At the DFT (PBE) level, ZnFe<sub>2</sub>HfO<sub>6</sub> (#146) shows a lattice constant a of 5.208 Å and a lattice constant c of 14.06 Å. At the DFT (r2SCAN) level, In<sub>2</sub>GaTe<sub>2</sub>Se (#156) shows a lattice constant a of 4.253 Å and a lattice constant c of 10.40 Å. According to PBE+D3(BJ), BiInSe<sub>3</sub> (#12) has a lattice constant a of 18.82 Å, a lattice constant b of 4.043 Å, a lattice constant c of 7.049 Å, a density of 7.001 g/cm³, a mean distance to the nearest neighbour of 2.773 Å and a β of the conventional cell of 97.24 °. At the DFT (r2SCAN) level, S substituting for Se in Hg3SeTe2 (I-4m2) (1 in 5) shows a lattice constant a of 4.551 Å, a lattice constant c of 19.30 Å, a mean distance from the doped site to its 4 nearest neighbours of 2.619 Å and a change in volume per atom of -0.792 %. At the DFT (PBE) level, Sn substituting for Ga in GaAl3O6 (R3) (1 in 4) shows a lattice constant a of 4.927 Å, a lattice constant c of 13.30 Å, a mean distance from the doped site to its 6 nearest neighbours of 2.205 Å and a change in volume per atom of 2.732 %. According to PBE+D3(BJ), tin on the bismuth site (Sn<sub>Bi</sub>) in BiSbS<sub>2</sub>I<sub>2</sub> (#26) (1 in 4) has a lattice constant a of 4.075 Å, a lattice constant b of 10.18 Å, a lattice constant c of 8.451 Å, a mean distance from the doped site to its 3 nearest neighbours of 2.631 Å and a change in volume per atom of -0.385 %. According to DFT (PBEsol), tin on the titanium site (Sn<sub>Ti</sub>) in Hf<sub>3</sub>Ti<sub>2</sub>N<sub>5</sub> (#166) (16.7% Sn) has a lattice constant a of 3.129 Å, a lattice constant c of 38.17 Å, a mean distance from the doped site to its 6 nearest neighbours of 2.185 Å and a change in volume per atom of 2.266 %. According to DFT (r2SCAN), dhcp Al (P63/mmc) has a lattice constant a of 2.809 Å and a lattice constant c of 9.315 Å. According to DFT (PBEsol), Bi substituting for Si (site 1 of 2) in α-Si3N4 (P31c) (1 in 12) has a lattice constant a of 7.911 Å, a lattice constant c of 5.733 Å, a mean distance from the doped site to its 4 nearest neighbours of 2.136 Å and a change in volume per atom of 5.333 %. At the DFT (r2SCAN) level, oxygen on the nitrogen site (O<sub>N</sub>) (next to 3 In and 3 Sc) in InScAlN<sub>3</sub> (#156) (16.7% O) shows a lattice constant a of 3.115 Å, a lattice constant c of 8.029 Å, a mean distance from the doped site to its 6 nearest neighbours of 2.494 Å and a change in volume per atom of 4.098 %. At the DFT (r2SCAN) level, Al<sub>5</sub>P<sub>2</sub>As<sub>2</sub>Sb (#44) shows a lattice constant a of 4.026 Å, a lattice constant b of 4.029 Å and a lattice constant c of 28.44 Å. According to DFT (r2SCAN), niobium on the zirconium site (Nb<sub>Zr</sub>) in ZrTiSi<sub>4</sub> (#22) (1 in 6) has a lattice constant a of 4.931 Å, a lattice constant b of 8.461 Å, a lattice constant c of 8.731 Å, a mean distance from the doped site to its 10 nearest neighbours of 2.713 Å and a change in volume per atom of -1.212 %. According to DFT (PBE), CsCl-type rubidium iodide (#221) has a lattice constant a of 4.485 Å. At the DFT (r2SCAN) level, Sc substituting for Ti (11-fold site) in Ti (P6/mmm) (11.1% Sc) shows a lattice constant a of 4.613 Å, a lattice constant c of 2.868 Å, a mean distance from the doped site to its 11 nearest neighbours of 2.922 Å and a change in volume per atom of 3.442 %. At the DFT (PBE) level, HfZrAs2 (P-6m2) shows a lattice constant a of 3.818 Å and a lattice constant c of 12.86 Å. At the DFT (PBEsol) level, gallium on the aluminum site (Ga<sub>Al</sub>) (site 2 of 3) in Hf<sub>8</sub>Al<sub>3</sub>Ge (#89) (1 in 6) shows a lattice constant a of 6.665 Å, a lattice constant c of 5.240 Å, a mean distance from the doped site to its 10 nearest neighbours of 2.786 Å and a change in volume per atom of -0.351 %. At the DFT (r2SCAN) level, gallium on the zinc site (Ga<sub>Zn</sub>) in Mg<sub>3</sub>ZnO<sub>4</sub> (#156) (1 in 4) shows a lattice constant a of 3.249 Å, a lattice constant c of 10.44 Å, a mean distance from the doped site to its 4 nearest neighbours of 1.906 Å and a change in volume per atom of 0.935 %. According to DFT (PBEsol), Mg substituting for Al (next to 3 As and 1 P) in Ga2AlPAs2 (Pm) (1 in 4) has a lattice constant a of 6.921 Å, a lattice constant b of 3.924 Å, a lattice constant c of 9.776 Å, a mean distance from the doped site to its 4 nearest neighbours of 2.523 Å and a change in volume per atom of 1.111 %. At the DFT (PBE) level, GeSi<sub>2</sub>O<sub>6</sub> (#5) shows a lattice constant a of 8.804 Å, a lattice constant b of 5.001 Å and a lattice constant c of 5.574 Å. At the DFT (PBE) level, Pb<sub>2</sub>AlTaO<sub>6</sub> (#123) shows a lattice constant a of 3.986 Å and a lattice constant c of 7.907 Å. According to DFT (PBE), Si2CGe (P63mc) has a lattice constant a of 3.455 Å and a lattice constant c of 11.92 Å. At the DFT (r2SCAN) level, Cl substituting for S (4-fold site) in LaMo6S8 (R-3) (1 in 16) shows a lattice constant a of 9.259 Å, a lattice constant c of 11.52 Å, a mean distance from the doped site to its 4 nearest neighbours of 2.598 Å and a change in volume per atom of 1.034 %. At the PBE+D3(BJ) level, antimony on the copper site (Sb<sub>Cu</sub>) in CuSnO<sub>2</sub> (#99) (1 in 8) shows a lattice constant a of 3.841 Å, a lattice constant c of 4.283 Å, a mean distance from the doped site to its 4 nearest neighbours of 2.131 Å and a change in volume per atom of 5.031 %. At the DFT (PBEsol) level, layered LiMoO<sub>2</sub> (#166) shows a lattice constant a of 2.756 Å, a lattice constant c of 16.02 Å, a density of 6.376 g/cm³, a mean distance to the nearest neighbour of 2.062 Å and a shortest distance between two atoms of 2.046 Å. Experiment gives LiMoO2 (R-3m) a = 2.866, c = 15.474 Å (neutron powder diffraction).